DFT results

formula; space group; system; experimental value; theory; remark; result
MgSc₂In; Fm3̄m, No. 225; neutral Mg vacancy (VMg), supercell of 32 atoms; -; DFT-PBEsol; -; density of states within about 0.4 eV of the Fermi level 0.848 states/eV per atom
Rb₃CrO₈; I4̄2m, No. 121; Mn replacing Cr (MnCr), 1 of 4 replaced; -; DFT-r2SCAN; -; substitution energy 2.1 eV
Mg₂IrInO₆; R3, No. 146; Fe replacing Ir (FeIr), 1 of 4 replaced; -; DFT-r2SCAN; not the ground state; "lattice constant a 5.192 Å; lattice constant c 13.97 Å; mean distance from the doped site to its 6 nearest neighbours 1.888 Å; change in volume per atom -1.319 %"
SmRuGe; P4/nmm, No. 129; (1 0 0)-oriented surface, film thickness 8.5 Å; -; PET-OMat-S (machine-learned potential); -; surface energy 1.3 J/m2
Tl₂Cu₂ZrS₄; C2/m, No. 12; (0 1 0)-oriented surface, film thickness 5.6 Å; -; DFT-r2SCAN; -; surface energy 0.5 J/m2
BaMgAu₂Zn; -; thin (100)-oriented layer, about 9 Å thick, with palladium in place of the outermost gold; -; DFT-PBEsol; -; density of states within about 0.2 eV of the Fermi level 0.475 states/eV per atom
La2PbI2; P-3m1; -; -; SevenNet-l3i5+D3(BJ) (machine-learned potential); without LO-TO splitting; top optical phonon 127 cm-1
MgZnSi₂O₆; C2/c, No. 15; (0 0 1)-oriented surface, film thickness 7.4 Å; -; HISS; -; electron affinity 2.7 eV
KAgZrF₆; P312, No. 149; neutral Ag self-interstitial (Agᵢ), relative to the pure elements, supercell of 27 atoms; -; DFT-PBEsol; -; defect formation energy 2.3 eV
TiW₂NbO₈; Cmm2, No. 35; (0 1 0)-oriented surface, film thickness 10.3 Å; -; DFT-r2SCAN; -; surface energy 1.4 J/m2
Ac2O3; P-3m1; -; -; rMS-RPBEl; -; "computed widest gap near the Fermi level 3.934 eV; computed gap between filled and empty levels 3.934 eV"
Ca₂MnWO₆; P2₁/c, No. 14; -; a = 5.446 Å (10 K, neutron powder diffraction, on the paper's own axes); DFT-r2SCAN; not the ground state; "lattice constant a 5.434 Å; lattice constant b 5.653 Å; lattice constant c 9.461 Å"
CdZn₃Se₃Te; P3m1, No. 156; -; -; DFT-HSE06; -; volume 26 Å³/atom
TaWO₄; Pmn2₁, No. 31; (1 0 0)-oriented surface, film thickness 8.3 Å; -; DFT-HSE06; -; computed band gap 0.0 eV
Cs₂Po₅; C2/m, No. 12; (0 0 1)-oriented surface, film thickness 5.3 Å; -; PET-MAD-S 1.6 (machine-learned potential); -; surface energy 0.2 J/m2
B₆N₃P₂As; P3m1, No. 156; neutral N vacancy (VN) (site 2 of 3), supercell of 48 atoms; -; HISS+SOC; -; density of states within about 0.4 eV of the Fermi level 0.071 states/eV per atom
Ag₄Hg₂SeSI₄; Cm, No. 8; -; -; GW (G0W0 from HSE06); -; computed band gap 2.8 eV
Si₂GeSn; P2/m, No. 10; -; -; HISS+SOC; -; computed smallest direct gap 0.534 eV
Ru₂Ir₂CuAl₃; R3̄m, No. 166; (112̄0)-oriented surface, film thickness 4.2 Å; -; DFT-r2SCAN; -; "mean distance to the nearest neighbour 2.453 Å; distance between the film's outermost nuclei 3.161 Å; shortest distance between two atoms 2.293 Å"
Hf₄InGaN₂; P6̄m2, No. 187; P replacing N (PN), 1 of 8 replaced; -; DFT-PBEsol; -; density of states within about 0.4 eV of the Fermi level 0.334 states/eV per atom
Ta₄NbC₅; I4/m, No. 87; (0 0 1)-oriented surface, film thickness 4.4 Å; -; DFT-r2SCAN; doubtful; density of states within about 0.2 eV of the Fermi level 0.299 states/eV per atom
YNiAl₂; Cmmm, No. 65; (1 0 0)-oriented surface, film thickness 6.2 Å; -; DFT-PBEsol; -; density of states within about 0.2 eV of the Fermi level 0.810 states/eV per atom
Cu₂MoSe₄; I4̄2m, No. 121; W replacing Mo (WMo), 1 of 5 replaced; -; rVV10; -; substitution energy 0.2 eV
MoIr₂Co; Cmcm, No. 63; Rh replacing Co (RhCo), 1 of 8 replaced; -; r2SCAN+rVV10; -; density of states within about 0.4 eV of the Fermi level 0.788 states/eV per atom
Na₂Nb₂Se₃S; P3m1, No. 156; (112̄0)-oriented surface, film thickness 7.0 Å; -; DFT-r2SCAN; -; surface energy 1.1 J/m2
Al₃N₂P; Cmc2₁, No. 36; -; -; DFT-r2SCAN; -; "lattice constant a 10.13 Å; lattice constant b 5.760 Å; lattice constant c 5.333 Å; density 2.986 g/cm³; mean distance to the nearest neighbour 1.981 Å; mean distance from P to its 4 nearest neighbours 2.340 Å"
Ir₃Cu; P4/mmm, No. 123; neutral Cu-on-Ir antisite (CuIr) (next to 12 Ir), Cu-rich environment, 32 atoms per supercell; -; r2SCAN+SOC; -; defect formation energy 0.8 eV
SrCaPb₂Te₄; P2/m, No. 10; neutral Te vacancy (VTe) (next to 1 Ca, 3 Pb and 2 Sr), relative to the pure elements, supercell of 32 atoms; -; DFT-HSE06; doubtful: it includes the strain energy of another functional's geometry; defect formation energy 3.0 eV
Ba₂V₂O₇; C2/m, No. 12; -; Ba2V2O7 (P-1): band gap = 3.09 eV (powder, UV-visible absorption edge); DFT-HSE06; -; "computed widest gap near the Fermi level 4.883 eV; computed gap between filled and empty levels 4.883 eV"
LaAg2Sn2; I4/mmm; (100) surface, 9.0 Å film; -; DFT-r2SCAN; -; work function 3.8 eV
HfMoCN; P31m, No. 157; Cr replacing Mo (CrMo) (6-fold site), x_Cr = 16.7%; -; PBEsol+DMFT; -; "largest lasting moment of a d shell in the paramagnet 0.343 μB; largest instantaneous moment of a d shell 1.927 μB"
Na4MoN2O2; P-1; F substituting for O (4-fold site), 1 in 8; -; PBE0; -; "computed widest gap near the Fermi level 2.332 eV; computed gap between filled and empty levels 2.332 eV; net spin moment of the cell 1 μB"